{"compound": "CoHfB4", "space_group": "Pbam, orthorhombic", "method": "DFT-r2SCAN", "G [GPa]": 186, "modulus of elasticity [GPa]": 453, "negative ratio of transverse to axial strain": 0.22, "calculated density [g/cm^3]": 9.08, "hydrostatic bulk modulus [GPa]": 269, "AU": 0.19}
{"compound": "YScMg2Au4", "space_group": "R-3m", "method": "DFT-r2SCAN", "G [GPa]": 32.0, "modulus of elasticity [GPa]": 86.5, "negative ratio of transverse to axial strain": 0.35, "calculated density [g/cm^3]": 10.3, "hydrostatic bulk modulus [GPa]": 95.8, "AU": 0.48}
{"compound": "yttrium tetraboride (YB4)", "space_group": "P4/mbm, tetragonal", "method": "DFT-r2SCAN", "G [GPa]": 149, "modulus of elasticity [GPa]": 351, "negative ratio of transverse to axial strain": 0.18, "calculated density [g/cm^3]": 4.33, "hydrostatic bulk modulus [GPa]": 183, "AU": 0.43, "expt.": "Young's modulus 350 GPa, density 4.32 g/cm³ (tetragonal, calculated from lattice parameters), bulk modulus 185 GPa (powder, high-pressure X-ray diffraction)"}
{"compound": "Mn2ErBaO5", "space_group": "P4/nmm, tetragonal", "method": "r2SCAN+U", "G [GPa]": 74.0, "modulus of elasticity [GPa]": 187, "negative ratio of transverse to axial strain": 0.27, "calculated density [g/cm^3]": 7.05, "hydrostatic bulk modulus [GPa]": 124, "AU": 0.81}
{"compound": "Y3NiSi3", "space_group": "C2/m", "method": "DFT-r2SCAN", "G [GPa]": 67.4, "modulus of elasticity [GPa]": 165, "negative ratio of transverse to axial strain": 0.22, "calculated density [g/cm^3]": 4.93, "hydrostatic bulk modulus [GPa]": 98.5, "AU": 0.13}
{"compound": "RuFeCaGe2", "space_group": "I-4m2, tetragonal", "method": "DFT-r2SCAN", "G [GPa]": 55.8, "modulus of elasticity [GPa]": 143, "negative ratio of transverse to axial strain": 0.28, "calculated density [g/cm^3]": 6.53, "hydrostatic bulk modulus [GPa]": 106, "AU": 0.12}
{"compound": "GaAuY", "space_group": "Imm2, orthorhombic", "method": "DFT-r2SCAN", "G [GPa]": 54.6, "modulus of elasticity [GPa]": 139, "negative ratio of transverse to axial strain": 0.27, "calculated density [g/cm^3]": 9.56, "hydrostatic bulk modulus [GPa]": 98.3, "AU": 0.14}
{"compound": "Y2Ni3Ru", "space_group": "R-3m", "method": "DFT-r2SCAN", "G [GPa]": 47.5, "modulus of elasticity [GPa]": 128, "negative ratio of transverse to axial strain": 0.35, "calculated density [g/cm^3]": 8.03, "hydrostatic bulk modulus [GPa]": 141, "AU": 0.33}
{"compound": "Nb4RuS8", "space_group": "P6_3/mmc, hexagonal", "method": "DFT-r2SCAN", "G [GPa]": 73.7, "modulus of elasticity [GPa]": 179, "negative ratio of transverse to axial strain": 0.21, "calculated density [g/cm^3]": 5.25, "hydrostatic bulk modulus [GPa]": 103, "AU": 0.06}
{"compound": "In9Ni4Y11", "space_group": "Cmmm, orthorhombic", "method": "DFT-r2SCAN", "G [GPa]": 37.1, "modulus of elasticity [GPa]": 94.6, "negative ratio of transverse to axial strain": 0.28, "calculated density [g/cm^3]": 6.57, "hydrostatic bulk modulus [GPa]": 70.2, "AU": 0.35}
{"compound": "LaYO3", "space_group": "P21/m", "method": "DFT-r2SCAN", "G [GPa]": 38.6, "modulus of elasticity [GPa]": 101, "negative ratio of transverse to axial strain": 0.30, "calculated density [g/cm^3]": 4.90, "hydrostatic bulk modulus [GPa]": 83.2, "AU": 1.5}
{"compound": "ordered Mg1.5Zn0.5Au", "space_group": "Cmmm, orthorhombic", "method": "DFT-r2SCAN", "G [GPa]": 31.4, "modulus of elasticity [GPa]": 83.2, "negative ratio of transverse to axial strain": 0.32, "calculated density [g/cm^3]": 8.45, "hydrostatic bulk modulus [GPa]": 78.8, "AU": 3.8}
{"compound": "Pd2Fe2Zr2HfAs4", "space_group": "Pm, monoclinic", "method": "DFT-r2SCAN", "G [GPa]": 60.4, "modulus of elasticity [GPa]": 156, "negative ratio of transverse to axial strain": 0.29, "calculated density [g/cm^3]": 8.50, "hydrostatic bulk modulus [GPa]": 123, "AU": 0.22}
{"compound": "Cu44Sr7As23", "space_group": "Fm-3m, cubic", "method": "DFT-r2SCAN", "G [GPa]": 35.0, "modulus of elasticity [GPa]": 93.6, "negative ratio of transverse to axial strain": 0.34, "calculated density [g/cm^3]": 7.37, "hydrostatic bulk modulus [GPa]": 96.1, "AU": 0.10}
{"compound": "Ir12NiMn3", "space_group": "P4/mmm, tetragonal", "method": "DFT-r2SCAN", "G [GPa]": 169, "modulus of elasticity [GPa]": 425, "negative ratio of transverse to axial strain": 0.26, "calculated density [g/cm^3]": 19, "hydrostatic bulk modulus [GPa]": 292, "AU": 0.38}
{"compound": "KCrO3Cl", "space_group": "P21/c", "method": "DFT-r2SCAN", "G [GPa]": 7.3, "modulus of elasticity [GPa]": 19.1, "negative ratio of transverse to axial strain": 0.30, "calculated density [g/cm^3]": 2.55, "hydrostatic bulk modulus [GPa]": 14.9, "AU": 2.3, "expt.": "density 2.497 g/cm³ (312 K)"}
{"compound": "C7H9BrClNO4", "space_group": "P-1, triclinic", "method": "r2SCAN+rVV10", "G [GPa]": 5.5, "modulus of elasticity [GPa]": 14.5, "negative ratio of transverse to axial strain": 0.32, "calculated density [g/cm^3]": 1.96, "hydrostatic bulk modulus [GPa]": 12.1, "AU": 3.0}
{"compound": "Fe11YSi", "space_group": "C2/m, monoclinic", "method": "DFT-r2SCAN", "G [GPa]": 68.6, "modulus of elasticity [GPa]": 176, "negative ratio of transverse to axial strain": 0.28, "calculated density [g/cm^3]": 7.13, "hydrostatic bulk modulus [GPa]": 132, "AU": 0.28}
{"compound": "CuRhZr4", "space_group": "I422, tetragonal", "method": "DFT-r2SCAN", "G [GPa]": 23.7, "modulus of elasticity [GPa]": 66.9, "negative ratio of transverse to axial strain": 0.41, "calculated density [g/cm^3]": 7.61, "hydrostatic bulk modulus [GPa]": 126, "AU": 0.94}
{"compound": "Ag4Mg8Ca", "space_group": "I4/mmm, tetragonal", "method": "DFT-r2SCAN", "G [GPa]": 24.7, "modulus of elasticity [GPa]": 64.1, "negative ratio of transverse to axial strain": 0.30, "calculated density [g/cm^3]": 4.05, "hydrostatic bulk modulus [GPa]": 52.9, "AU": 0.85}
{"compound": "Au2Pd", "space_group": "C2/m, monoclinic", "method": "DFT-r2SCAN", "G [GPa]": 29.4, "modulus of elasticity [GPa]": 83.3, "negative ratio of transverse to axial strain": 0.42, "calculated density [g/cm^3]": 16.7, "hydrostatic bulk modulus [GPa]": 163, "AU": 3.4}
{"compound": "Ag3F4", "space_group": "I-42d, tetragonal", "method": "DFT-r2SCAN", "G [GPa]": 13.0, "modulus of elasticity [GPa]": 36.3, "negative ratio of transverse to axial strain": 0.40, "calculated density [g/cm^3]": 7.03, "hydrostatic bulk modulus [GPa]": 57.5, "AU": 3.1}
{"compound": "RhVTi2", "space_group": "P4/mmm, tetragonal", "method": "DFT-r2SCAN", "G [GPa]": 68.9, "modulus of elasticity [GPa]": 180, "negative ratio of transverse to axial strain": 0.31, "calculated density [g/cm^3]": 6.91, "hydrostatic bulk modulus [GPa]": 158, "AU": 0.29}
{"compound": "Bi2IrMg6", "space_group": "P-62m, hexagonal", "method": "DFT-r2SCAN", "G [GPa]": 9.1, "modulus of elasticity [GPa]": 25.8, "negative ratio of transverse to axial strain": 0.41, "calculated density [g/cm^3]": 6.11, "hydrostatic bulk modulus [GPa]": 49.0, "AU": 4.5}
{"compound": "NiFe4Ta", "space_group": "F-43m, cubic", "method": "DFT-r2SCAN", "G [GPa]": 96.8, "modulus of elasticity [GPa]": 248, "negative ratio of transverse to axial strain": 0.28, "calculated density [g/cm^3]": 10.2, "hydrostatic bulk modulus [GPa]": 187, "AU": 0.39}
{"compound": "Mo2Y2O7", "space_group": "I4_1/a, tetragonal", "method": "r2SCAN+U", "G [GPa]": 92.4, "modulus of elasticity [GPa]": 239, "negative ratio of transverse to axial strain": 0.30, "calculated density [g/cm^3]": 5.86, "hydrostatic bulk modulus [GPa]": 195, "AU": 0.02}
{"compound": "CrLa2B10", "space_group": "Pbam, orthorhombic", "method": "DFT-r2SCAN", "G [GPa]": 142, "modulus of elasticity [GPa]": 336, "negative ratio of transverse to axial strain": 0.18, "calculated density [g/cm^3]": 5.16, "hydrostatic bulk modulus [GPa]": 176, "AU": 0.37}
{"compound": "SnHgTl2Se4", "space_group": "I-42m, tetragonal", "method": "r2SCAN+rVV10", "G [GPa]": 14.7, "modulus of elasticity [GPa]": 38.1, "negative ratio of transverse to axial strain": 0.30, "calculated density [g/cm^3]": 7.76, "hydrostatic bulk modulus [GPa]": 30.7, "AU": 0.31, "expt.": "density 7.7871 g/cm³ (tetragonal, X-ray density)"}
{"compound": "CuGeAsSe", "space_group": "R3m, rhombohedral", "method": "DFT-r2SCAN", "G [GPa]": 31.7, "modulus of elasticity [GPa]": 82.8, "negative ratio of transverse to axial strain": 0.30, "calculated density [g/cm^3]": 5.54, "hydrostatic bulk modulus [GPa]": 70.3, "AU": 0.59}
{"compound": "PdTa2Se2S4", "space_group": "C2/m, monoclinic", "method": "r2SCAN+rVV10", "G [GPa]": 24.1, "modulus of elasticity [GPa]": 61.2, "negative ratio of transverse to axial strain": 0.27, "calculated density [g/cm^3]": 6.83, "hydrostatic bulk modulus [GPa]": 33.6, "AU": 3.8}
{"compound": "A-type europium(III) oxide", "space_group": "P-3m1, trigonal", "method": "DFT-r2SCAN", "G [GPa]": 54.5, "modulus of elasticity [GPa]": 144, "negative ratio of transverse to axial strain": 0.32, "calculated density [g/cm^3]": 8.15, "hydrostatic bulk modulus [GPa]": 125, "AU": 2.1, "expt.": "Eu2O3 (C2/m): shear modulus 58.4 GPa (polycrystal, sonic resonance), Young's modulus 147.7 GPa (polycrystal, sonic resonance), Poisson's ratio 0.26 (polycrystal, 94% dense, sonic resonance); Eu2O3 (Ia-3): density 7.42 g/cm³ (approximate); Eu2O3 (cubic C-type, Ia-3): bulk modulus 145 GPa (powder, angle-dispersive XRD)"}
{"compound": "MgCuBaSe3", "space_group": "Cmcm, orthorhombic", "method": "DFT-r2SCAN", "G [GPa]": 18.7, "modulus of elasticity [GPa]": 49.5, "negative ratio of transverse to axial strain": 0.32, "calculated density [g/cm^3]": 5.27, "hydrostatic bulk modulus [GPa]": 45.6, "AU": 1.1}